Simulation summary

## As4 Ge2 Mg1 Zn1 [I-4, #82]
HSE06 results
formation energy: -0.27 eV per atom

## As4 Si1 Te8 [F-43m, #216]
r²SCAN+rVV10 results
density: 5.57 g/cm³
energy above competing phases: 40 meV/atom
cohesive energy: 2.84 eV/atom

## (10-14)-oriented Co1 Fe3 Ga1 surface [R-3m, #166]
r²SCAN results
surface energy: 2.41 J/m²

## Cu1 H2 O12 Se4 Sr2 [P-1, #2]
r²SCAN+rVV10 results
largest atomic moment: 0.66 μB
magnetisation: 0.00 T
lead of parallel spins over the best other order: -19 meV per magnetic atom

## Sr3SnS4 [Cmmm]
r²SCAN+rVV10 results
shear modulus: 33 GPa
Young's modulus: 83 GPa

## Ca2 Ni6 P5 [I4/mmm, #139]
r²SCAN results
bulk modulus: 139 GPa

## (111)-oriented Ga1 La12 Ni6 surface [Im-3, #204], spin polarization neglected
r²SCAN results
surface energy: 0.84 J/m²

## AgSn2Te3 [Immm], (101) surface
r²SCAN results
work function: 4.67 eV

## As2 Cs2 Pt1 [Cmcm, #63]
HSE06 results
calculated least direct gap: 1.79 eV
calculated band gap with spin-orbit coupling: 1.52 eV

## Li2 O8 Sn1 V3 [Cc, #9]
r²SCAN+U+rVV10 results
remark: the magnetic order is undecided
magnetic moment: 0.36 μB per atom

## alpha-PbO2-type GeO2 [Pbcn]
HSE06 results
calculated least direct gap: 3.98 eV
experiment: GeO2 (rutile, P42/mnm): band gap = 4.68 eV (10 K, optical absorption)

## Ba3 Br4 Cl2 [P1, #1]
r²SCAN+rVV10 results
volume: 31.7 Å³ per atom